DFT results

Q: What does PET-OMat-S (machine-learned potential) give for BiGaZn3Ni3 (Amm2)?
A: The volume is 15.4 Å³ per atom.

When Ag (Fm-3m) is measured, the volume is 17.06 Å³/atom (diffraction).
Task: estimate the r2SCAN result for fcc Ag.
Answer: volume 17.3 Å³ per atom

Task: estimate the optB88-vdW result for WNbS4 (Cm).
Answer: volume 19.0 Å³ per atom

Q: What does PBEsol give for Pb6S5Se (C2/m) (+3% (100) biaxial strain)?
A: The energy relative to the unstrained cell is 14.75 meV/atom and the mean in-plane stress, positive in tension is 2.930 GPa.